Calculations on SrPdO3 (space group P63/mmc) (on the lattice of BaPdO3) with DD-r2SCANH yield a calculated band gap of 3.73 eV.
With LAK, we obtain for FeNi5As (space group P4/mmm) (at 7.5 GPa) a density of states within about 0.2 eV of the Fermi level of 0.463 states/eV per atom, a spin polarisation near the Fermi level of -34.45 % and a largest spin moment on one atom of 3.383 μB.
Calculations on Ru3RhAl4 (space group Cmmm) with SCAN (remark: doubtful: it includes the strain energy of another functional's geometry) yield an energy of formation of -0.99 eV/atom.
With CHGNet 0.3.0 (machine-learned potential), we obtain for Au3InSb2 (space group Cmcm) (-1% uniaxial strain along [100]) a volume of 23.9 Å³/atom.
Calculations on YFe4Cu3O12 (space group Im-3) (spins parallel) with DFT-HSE06 yield a net moment of 0.20 μB/atom.
With DFT-r2SCAN, we obtain for YAsS (space group Pnma) a volume of 20.8 Å³/atom.
With PET-OMat-S (machine-learned potential), we obtain for Pd2Pt2Al (space group I4/mmm) a lowest optical phonon at the zone centre (negative if imaginary) of 76.70 cm⁻¹.
Calculations on Zr7C3N4 (space group R-3m) (-1.5% uniaxial strain along [11-20], other dimensions held) with PET-MAD-S 1.6 (machine-learned potential) yield an energy relative to the unstrained cell of 3.791 meV/atom and a uniaxial stress, positive in tension of -6.401 GPa.
Calculations on ScTiPd6 (space group P4/mmm) (-2% biaxial strain in the (001) plane) with OFR2 yield an energy relative to the unstrained cell of 8.591 meV/atom and a mean in-plane stress, positive in tension of -5.014 GPa.
With DFT-HSE06, we obtain for Ca8Pt (space group Fm-3m) a calculated band gap of 0.00 eV.
With DFT-HSE06, we obtain for In2Al4N3As3 (space group P3m1) (remark: doubtful: it includes the strain energy of another functional's geometry) an energy of formation of -0.35 eV/atom.
Calculations on double perovskite Cs2NaYbCl6 (-2.4% biaxial strain in the (001) plane) with DFT-PBEsol (remark: 4f levels left out) yield an energy relative to the unstrained cell of 6.450 meV/atom and a mean in-plane stress, positive in tension of -1.442 GPa.
Calculations on CdI2-type nickel dioxide with LAK yield a calculated smallest direct gap of 1.813 eV.
With DFT-PBEsol, we obtain for CrPt5As (space group P4/mmm) a density of states within about 0.2 eV of the Fermi level of 0.840 states/eV per atom, a spin polarisation near the Fermi level of 76.98 %, a largest spin moment on one atom of 2.881 μB, a magnetocrystalline anisotropy (positive for an easy axis) of 0.527 meV/atom, a magnetocrystalline anisotropy per volume (positive for an easy axis) of 5.472 MJ/m³ and an orbital moment of the most magnetic element of 0.180 μB.
With EAM (force field), we obtain for L12 TaCo3 (space group Pm-3m) (+3% uniaxial strain along [111]) an energy relative to the unstrained cell of 10.01 meV/atom and a uniaxial stress, positive in tension of 8.707 GPa.
Calculations on MgIr2Ge2 (space group Pmmn) with r2SCAN+rVV10+SOC yield a volume of 16.2 Å³/atom.
With DFT-PBEsol, we obtain for IrGe (space group C2/m) an energy of formation of -0.23 eV/atom. Experimentally, IrGe (Pnma) has a formation enthalpy of -66.2 kJ/mol (by direct synthesis calorimetry).
With DFT-PBEsol, we obtain for Li2MgSiS4 (space group I-4) (+2% biaxial strain in the (001) plane, other dimensions held) (remark: doubtful) a hole mass (harmonic mean over directions) of 1.313 m_e.
Calculations on Fe2Ni9Cu (space group P4/mmm) with PBEsol+SOC yield a density of states within about 0.4 eV of the Fermi level of 0.955 states/eV per atom, a largest spin moment on one atom of 2.762 μB and a largest orbital moment on one atom, in size of 0.053 μB.
With DFT-r2SCAN, we obtain for 1T-titanium disulfide (+2% uniaxial strain along [0001]) (remark: doubtful: the gap is so narrow that the bands may be crossed or inverted) a calculated band gap of 0.13 eV. As measured, unstrained TiS2 (C6 (CdI2 type), P-3m1) has an optical gap of 0.7 eV (298 K, near-stoichiometric, slightly Ti-rich).
With DFT-r2SCAN, we obtain for W2Co3Ni3 (space group R32) (+2.25% biaxial strain in the (0001) plane) a strain normal to the (0001) plane of -2.138 %.
Calculations on Zn3BeN2O (space group P4/mmm) with TM (remark: doubtful: the cell isn't fully relaxed) yield a calculated band gap of 0.00 eV.
Calculations on Na3Ag3As2 (space group R-3m) with DFT-PBEsol yield an elastic Debye temperature of 194.5 K.
Calculations on LuF3 (lutetium fluoride) (space group P63/m) with DFT-r2SCAN yield a bulk modulus of 85 GPa.